DFT results

formula, symmetry, system, experiment, method, remark, result
Ba2BiI, R-3m, -, -, SG4, without LO-TO splitting, highest-frequency Γ mode without LO–TO splitting 102 cm^-1
Cs2ZnCl3F2, Amm2, -, -, DFT (LDA), doubtful: it relaxed to a cell whose proportions differ from the given one's by over 8%, DOS within ~0.4 eV of EF 0.703 states/eV per atom
PbSeS, Pmn21, -, -, WC, doubtful: the cell and its end members may not have kept one structure, formation energy referenced to the Pnnm phases of PbSe2 and PbS2 11.29 meV/atom
germanous oxide (GeO), Imm2, -, -, optPBE-vdW, -, lowest Γ-point phonon frequency excluding acoustic modes (imaginary reported as negative) 121.1 cm^-1
Sr2ZnCd3Al2Si2, C2, -, -, HISS+SOC, -, volume 22.3 Å³/atom
TeS, P1, -3% (001) biaxial strain, -, optPBE-vdW, -, energy relative to the unstrained structure 3.916 meV/atom; average in-plane stress (tensile positive) -0.695 GPa
Be2GeSiP4, I-4, -, -, DFT-PBEsol, -, average electron effective mass 0.32 mₑ
zinc-blende indium mononitride, -, +2% [110] uniaxial strain, "unstrained InN (wurtzite, P63mc): hole mobility = 30 cm²/(V s) (300 K)", PBEsol on HSE06 bands+SOC, doubtful, "hole mobility μh at room temperature (averaged over directions) 149.6 cm²/Vs; hole mobility along the stress direction at room temperature 102.9 cm²/Vs; μp (⊥ stress, avg., 300 K) 172.9 cm²/Vs"
SrSn4SeS4, Imm2, -, -, DFT-r2SCAN, -, frequency of the highest optical mode at Γ in the computed cell 236.7 cm^-1
YMoGe, P4/nmm, -, -, DFT-HSE06, without LO-TO splitting, highest-frequency Γ mode without LO–TO splitting 264 cm^-1
Nb2Ru3Al, Cmmm, -, -, DFT-r2SCAN, -, a 4.366 angstrom; lattice parameter b 13.20 angstrom; cell length c 3.113 angstrom; ρ 9.551 g/cm3; average distance from each atom to its closest neighbor 2.662 angstrom
ZrNb, P4/nmm, -, -, PET-OMAD-S (machine-learned potential), -, heat of formation 0.03 eV per atom
Ga2AlN3, I-4m2, -, "Ga2AlN3 (alloy, P63mc): band gap = 4.09 eV (film, photoluminescence peak)", DFT-HSE06, -, calculated direct band gap 3.758 eV
spinel MgV2O4, Fd-3m, +3% biaxial strain in the (001) plane, -, r2SCAN+D3(BJ)-ATM, not the ground state, magnetic moment 0.57 μ_B/atom
CuSbSiTe4, I-4, -, -, DFT (LDA), without LO-TO splitting, highest-frequency Γ mode without LO–TO splitting 349 cm^-1
NbSi4C5, P3m1, -, -, DFT-PBEsol, without LO-TO splitting, highest-frequency Γ mode without LO–TO splitting 857 cm^-1
Hf2GeN4, I-42d, -1.2% [001] uniaxial strain, -, DFT-PBEsol, -, lowest Γ-point phonon frequency excluding acoustic modes (imaginary reported as negative) 79.28 cm^-1; mean electronic dielectric constant ε∞ 7.836; orientationally averaged refractive index in the long-wavelength limit 2.799; birefringence (ne − no) 0.104
KAuC2, P4/mmm, -, -, DFT-PBEsol, -, lowest Γ-point phonon frequency excluding acoustic modes (imaginary reported as negative) 43.51 cm^-1; mean electronic dielectric constant ε∞ 4.285; orientationally averaged refractive index in the long-wavelength limit 2.070
Al4P2BiSb, P-4m2, -, -, PET-OMAD-S (machine-learned potential), -, "elastic constant C44 38.79 GPa; ν_VRH 0.295; aggregate compressional wave velocity VP 4.912 km s⁻¹; speed of sound (shear waves, polycrystal) 2.650 km s⁻¹; Debye temperature from elastic constants 301.4 K"
LiSn2I5, C2, "+2% uniaxial strain along [100], other dimensions held", -, DFT-PBEsol, -, energy relative to the unstrained structure 0.987 meV/atom; uniaxial stress (tension positive) 0.403 GPa
Li2ZrI6, R-3, -, -, DFT (LDA), -, average electron effective mass 1.30 mₑ
CaAsPN4, Cc, -, -, DFT-HSE06, -, calculated direct band gap 4.810 eV
CaLaAgSe3, P21/m, -, -, PET-OMat-S (machine-learned potential), without LO-TO splitting, highest-frequency Γ mode without LO–TO splitting 203 cm^-1
ruthenium monosilicide (RuSi), Pnma, lattice fixed to that of NiSi, -, MACE-MPA-0 (machine-learned potential), without LO-TO splitting, highest-frequency Γ mode without LO–TO splitting 470 cm^-1
Tl3VO4, Imm2, -0.75% uniaxial strain along [100], -, DFT-HSE06, -, calculated band gap Eg 3.39 eV
SrNiF6, R-3m, -, volume = 12.02 Å³/atom (diffraction), DFT-r2SCAN, -, volume 12.1 Å³/atom
Mg2ZnAs2, P3m1, -2.25% (0001) biaxial strain, -, PET-MAD-S 1.6 (machine-learned potential), -, energy relative to the unstrained structure 9.847 meV/atom; average in-plane stress (tensile positive) -3.603 GPa
Pd5SnSi, P4/mmm, -, -, DFT-r2SCAN, -, heat of formation -0.62 eV per atom
RbC2N2Br, C2/m, -, -, DFT-PBEsol, -, volume 28.5 Å³/atom
VCr3, Fm-3m, -, -, DFT-PBEsol, -, K0 262 GPa
Ta2W3CN4, P-6m2, -, -, PET-OMat-S (machine-learned potential), -, heat of formation -0.47 eV per atom
In2Al5As6Sb, R3m, -, -, sX-LDA, doubtful: the gap is so narrow that the bands may be crossed or inverted, calculated band gap Eg 0.03 eV